Computed values

At the DFT (r2SCAN) level, ScAlCO in P63mc shows a unit cell dimension a of 3.248 Å, a lattice constant c of 10.19 Å, a calculated density of 3.565 g/cm3 and a mean NN distance of 1.949 Å.

At the DFT (r2SCAN) level, RhPt2Zn4 in I4/mmm shows a unit cell dimension a of 5.783 Å, a lattice constant c of 6.379 Å, a calculated density of 11.75 g/cm3 and a mean NN distance of 2.593 Å.

According to DFT (r2SCAN), ZrY₂N₃ in P3̄m1 (P = 16 GPa) has a unit cell dimension a of 3.289 Å, a lattice constant c of 8.134 Å, a calculated density of 6.780 g/cm3, a mean NN distance of 2.306 Å, a d_min(Y–first shell) of 2.346 Å and a longest Y bond length in the first coordination shell of 2.391 Å.

At the DFT (r2SCAN) level, ordered In₀.₅Al₀.₅P in P3m1 ((0001) biaxial strain, ε = -1.5%) shows a unit cell dimension a of 3.948 Å, a lattice constant c of 6.658 Å, a calculated density of 3.765 g/cm3, a mean NN distance of 2.402 Å, a d_min(P–first shell) of 2.360 Å and a longest P bond length in the first coordination shell of 2.552 Å.

According to DFT (r2SCAN), ordered Si₀.₅Sn₀.₅ in R3̄m has a unit cell dimension a of 4.254 Å, a lattice constant c of 41.66 Å, a calculated density of 4.480 g/cm3 and a mean NN distance of 2.541 Å.

At the DFT (r2SCAN) level, La₂CaTe₃ in P3̄m1 shows a unit cell dimension a of 4.561 Å, a lattice constant c of 11.23 Å, a calculated density of 5.751 g/cm3, a mean NN distance of 3.189 Å, a d_min(La–first shell) of 3.188 Å and a longest La bond length in the first coordination shell of 3.318 Å.

At the DFT (r2SCAN) level, barium triselenide in P4̄2₁m (P = 0.5 GPa) shows a unit cell dimension a of 7.326 Å, a lattice constant c of 4.255 Å, a calculated density of 5.442 g/cm3, a mean NN distance of 2.625 Å, a d_min(Ba–first shell) of 3.362 Å and a longest Ba bond length in the first coordination shell of 4.255 Å. When BaSe3 (BaS3 type, P-421m) at ambient pressure is measured, a = 7.28, c = 4.25 Å (X-ray powder diffraction) and the density is 5.52 g/cm³ (X-ray powder diffraction).

According to DFT (r2SCAN), GaMnSi in I4/mmm ((001) biaxial strain, ε = +2%) has a unit cell dimension a of 3.000 Å, a lattice constant c of 18.11 Å, a calculated density of 6.226 g/cm3, a mean NN distance of 2.422 Å, a d_min(Si–first shell) of 2.372 Å and a longest Si bond length in the first coordination shell of 3.000 Å.

At the hybrid DFT (HSE06) level, PbNa₂GeSe₄ in Cm shows a unit cell dimension a of 7.608 Å, a lattice constant b of 10.38 Å, a lattice constant c of 6.265 Å, a calculated density of 5.185 g/cm3, a mean NN distance of 2.590 Å and a conventional unit cell angle β of 123.8 deg.

At the DFT (r2SCAN) level, ordered Mg₀.₈Zn₀.₂O in I4/mmm ((001) biaxial strain, ε = +2.4%) shows a unit cell dimension a of 3.051 Å, a lattice constant c of 20.72 Å, a calculated density of 4.175 g/cm3, a mean NN distance of 2.066 Å, a d_min(O–first shell) of 2.059 Å and a longest O bond length in the first coordination shell of 2.158 Å.

According to DFT (r2SCAN), Al₃Ga₂InAs₄Sb₂ in Cm has a unit cell dimension a of 15.50 Å, a lattice constant b of 4.167 Å, a lattice constant c of 9.956 Å, a calculated density of 4.717 g/cm3, a mean NN distance of 2.511 Å and a conventional unit cell angle β of 105.9 deg.

At the hybrid DFT (HSE06) level, ZnRb₂GeSe₄ in I4̄2m shows a unit cell dimension a of 8.357 Å, a lattice constant c of 6.658 Å, a calculated density of 4.462 g/cm3 and a mean NN distance of 2.635 Å.

At the DFT (r2SCAN) level, NiV₂ in C2/m shows a unit cell dimension a of 3.832 Å, a lattice constant b of 3.243 Å, a lattice constant c of 6.165 Å, a calculated density of 7.327 g/cm3, a mean NN distance of 2.491 Å and a mean Ni–neighbor distance (12 nearest neighbors) of 2.564 Å.

At the DFT (r2SCAN) level, CdAs2 in I4122 (-2.4% uniaxial strain along [110]) shows a unit cell dimension a of 7.954 Å, a lattice constant c of 4.757 Å, a calculated density of 5.791 g/cm3, a mean NN distance of 2.531 Å, a d_min(Cd–first shell) of 2.705 Å and a longest Cd bond length in the first coordination shell of 2.723 Å. In experiments on unstrained CdAs2 (tetragonal, I4122), a = 7.95, c = 4.68 Å and the density is 5.8 g/cm³.

At the rVV10 level, 1T-NbSe2 in P-3m1 (at 4 GPa) shows a unit cell dimension a of 3.464 Å, a lattice constant c of 6.078 Å, a calculated density of 6.595 g/cm3, a mean NN distance of 2.619 Å, a d_min(Nb–first shell) of 2.619 Å and a longest Nb bond length in the first coordination shell of 2.619 Å. Experimentally, NbSe2 (CdI2 type, P-3m1) at ambient pressure has a = 3.53, c = 6.29 Å (listed with 1050 C). Experimentally, NbSe2 (hexagonal, high-temperature form) at ambient pressure has a density of 6.46 g/cm³.

At the DFT (r2SCAN) level, GaAlNP in P1 (+1.5% [100] uniaxial strain) shows a unit cell dimension a of 6.118 Å, a lattice constant b of 6.032 Å, a lattice constant c of 6.159 Å, a calculated density of 3.824 g/cm3, a mean NN distance of 2.051 Å and a d_min(P–first shell) of 2.248 Å.

According to DFT (r2SCAN), GaAl3AsSb3 in R3m has a unit cell dimension a of 4.274 Å, a lattice constant c of 41.90 Å, a calculated density of 4.441 g/cm3 and a mean NN distance of 2.587 Å.

At the DFT (r2SCAN) level, ordered Sc₀.₂₅Ga₀.₂₅Al₀.₅N in Pmm2 ((001) biaxial strain, ε = +2%) shows a unit cell dimension a of 3.259 Å, a lattice constant b of 6.534 Å, a lattice constant c of 4.418 Å, a calculated density of 3.966 g/cm3, a mean NN distance of 1.943 Å and a d_min(Al–first shell) of 1.919 Å.

At the DFT (r2SCAN) level, Cd₂OSe in I4̄2d shows a unit cell dimension a of 5.608 Å, a lattice constant c of 10.96 Å, a calculated density of 6.159 g/cm3 and a mean NN distance of 2.320 Å.

According to hybrid DFT (HSE06), ordered Hg₀.₂₅Mg₀.₇₅Se₀.₇₅Te₀.₂₅ in P3m1 ((112̄0) biaxial strain, ε = -2.4%) has a unit cell dimension a of 4.300 Å, a lattice constant c of 13.65 Å, a calculated density of 4.731 g/cm3, a mean NN distance of 2.605 Å, a d_min(Hg–first shell) of 2.658 Å and a longest Hg bond length in the first coordination shell of 2.758 Å.

According to DFT (r2SCAN), AgLi₃Cl₄ in R3m has a unit cell dimension a of 3.913 Å, a lattice constant c of 39.56 Å, a calculated density of 2.568 g/cm3, a mean NN distance of 2.379 Å, a d_min(Li–first shell) of 2.351 Å and a longest Li bond length in the first coordination shell of 2.393 Å.

According to DFT-PBEsol, SrCu2O3 in Pmmn (-1% uniaxial strain along [001]) has a unit cell dimension a of 3.913 Å, a lattice constant b of 11.44 Å, a lattice constant c of 3.459 Å, a calculated density of 5.636 g/cm3, a mean NN distance of 2.005 Å and a d_min(Sr–first shell) of 2.604 Å.

At the hybrid DFT (HSE06) level, Si₂CN₄ in Aea2 (-2.4% [100] uniaxial strain) shows a unit cell dimension a of 5.353 Å, a lattice constant b of 13.98 Å, a lattice constant c of 4.864 Å, a calculated density of 2.266 g/cm3, a mean NN distance of 1.488 Å and a d_min(N–first shell) of 1.199 Å. Measurements on Si2CN4 (Aea2) find a = 5.44, b = 13.58, c = 4.81 Å (powder, diffraction, on the paper's own axes).

According to DFT-PBEsol, Ba2PbSnSe3S in Pm (+2% uniaxial strain along [001]) has a unit cell dimension a of 7.568 Å, a lattice constant b of 4.399 Å, a lattice constant c of 7.879 Å, a calculated density of 5.852 g/cm3, a mean NN distance of 2.963 Å and a d_min(Se–first shell) of 2.830 Å.